DFT results

Mg$_5$Se$_2$Te$_3$ (No. 119), on the lattice of Mg5S2Te3 | r2SCAN meta-GGA (remark: without LO-TO splitting) | top zone-centre optical mode 316 cm-1
MgB$_2$C$_2$ (No. 58) | SCAN0 | theoretical lowest direct bandgap 3.481 eV
TaSi$_5$C$_6$ (No. 156) | DFT (PBEsol) | N(E) within ~0.4 eV of E$_F$ 0.181 states/eV per atom
Sc$_4$Y$_3$N$_7$ (scandium yttrium nitride) (No. 71) | r2SCAN+D3(BJ)-ATM (remark: doubtful: it includes the strain energy of another functional's geometry) | E$_f$ -2.10 eV/atom
Sc$_2$RuAl intermetallic (No. 123), at 1.5 GPa | HSE06 hybrid DFT | lowest optical-branch frequency at the BZ center (negative for an imaginary mode) 172.0 cm-1
RbNaMg$_2$P$_2$ (rubidium sodium magnesium phosphide) (No. 99) | DD-RSH-CAM | theoretical band gap 2.22 eV
MgWCl$_6$ (magnesium tungsten chloride) (No. 148) | r2SCAN meta-GGA (remark: without LO-TO splitting) | top zone-centre optical mode 362 cm-1
MgHfGa$_6$ intermetallic (No. 123) | HSE06 hybrid DFT | N(E) within ~0.2 eV of E$_F$ 0.329 states/eV per atom
NbPt$_2$ intermetallic (No. 227) | HSE12 | Poisson's ratio ν$_H$ in the Hill approximation 0.327 | speed of sound (longitudinal, polycrystalline) 5.029 km s⁻¹ | aggregate shear-wave velocity V$_S$ 2.547 km s⁻¹ | θ$_D$ from elastic constants 335.7 K
Sr3PtO4 (I4/mmm) | MACE-MPA-0 (machine-learned potential) | V/N 16.3 Å³ per atom
CaAgIn$_2$ intermetallic (No. 63) | HSE06 hybrid DFT | E$_f$ -0.40 eV/atom
YPdZnGe$_2$ (yttrium palladium zinc germanide) (No. 119) | DFT (PBEsol) | stiffness matrix element C33 190.6 GPa | stiffness matrix element C44 57.77 GPa | Poisson's ratio ν$_H$ in the Hill approximation 0.305 | speed of sound (longitudinal, polycrystalline) 4.807 km s⁻¹ | aggregate shear-wave velocity V$_S$ 2.546 km s⁻¹ | θ$_D$ from elastic constants 325.9 K
Cu$_2$GeSe$_2$Te (No. 44) | MS2 | N(E) within ~0.2 eV of E$_F$ 0.053 states/eV per atom
BaCa$_5$HfO$_8$ (barium calcium hafnium oxide) (No. 71) | DFT-LDA | E$_f$ -3.49 eV/atom
Hf$_3$Sb (hafnium antimonide) (No. 223), on the lattice of Ti3Sb | OFR2 | N(E) within ~0.2 eV of E$_F$ 0.995 states/eV per atom
Ga$_4$As$_3$Sb (No. 38) | HSE06 hybrid DFT | theoretical band gap 0.60 eV [observed: GaAs0.75Sb0.25 (alloy, F-43m): band gap 1.08 eV (film, 300 K, photoemission)]
InN (indium nitride) | r2SCAN meta-GGA | cell parameter a 3.548 angstrom | c-axis lattice parameter 5.721 angstrom | theoretical density 6.861 g/cm3 | average nearest-neighbor distance 2.161 angstrom | average nearest-neighbor distance around N (CN = 4) 2.164 angstrom [observed: a = 3.53 Å (300 K), density 6.78 g/cm³ (wurtzite)]
KAgCdS2 (P2/c) | DFT (PBEsol) | E$_f$ -0.66 eV/atom
HfMoZn$_4$ intermetallic (No. 216) | r2SCAN meta-GGA | λ$_{ep}$ 0.234 | 300 K electron mean free path 6.375 nm
WC-type RuB | DFT (PBEsol) | E$_f$ -0.36 eV/atom
MnZn$_2$CoSe$_4$ (manganese zinc cobalt selenide) (No. 111) | DFT (PBEsol) (remark: doubtful) | E$_f$ -0.36 eV/atom
Gd$_3$RbTl$_2$S$_6$ (gadolinium rubidium thallium sulfide) (No. 12) | B1WC | theoretical band gap 2.26 eV
Cd2SSe (I-42d) | DFT-LDA | V/N 25.9 Å³ per atom
HfNb$_2$Te$_6$ (hafnium niobium telluride) (No. 162) | SCAN | N(E) within ~0.4 eV of E$_F$ 0.557 states/eV per atom
CaCu$_4$P$_2$ (calcium copper phosphide) (No. 166) | r2SCAN meta-GGA | N(E) within ~0.2 eV of E$_F$ 0.185 states/eV per atom
ZrO$_2$ (zirconium oxide) (No. 137), +1% uniaxial strain along [100] | TM | strain energy 0.735 meV atom⁻¹ | applied uniaxial stress (σ > 0 for tension) 2.221 GPa
BaCl$_2$ (barium chloride) (No. 189) | r2SCAN+D3(BJ)-ATM | V/N 29.0 Å³ per atom [observed: BaCl2 (Fm-3m): volume 32.95 Å³/atom (diffraction)]
Mg$_5$SSe$_4$ (No. 71), at 2 GPa | PET-OMAD-S (machine-learned potential) | V/N 19.1 Å³ per atom
Na$_5$BiF$_8$ (sodium bismuth fluoride) (No. 12), on the lattice of Ag5BiF8 | r2SCAN meta-GGA | theoretical band gap 5.07 eV
Mg$_2$Cd$_4$S$_3$Se$_3$ (No. 156), at 1.5 GPa | HSE06 hybrid DFT | theoretical lowest direct bandgap 2.132 eV
NaIrSeS (Cm) | SCAN+rVV10 | excess enthalpy over a mechanical mixture of R$\bar{3}$m NaIrS$_2$ and R$\bar{3}$m NaIrSe$_2$ 8.820 meV atom⁻¹
MoPt$_3$ intermetallic (No. 139) | HISS | V/N 14.8 Å³ per atom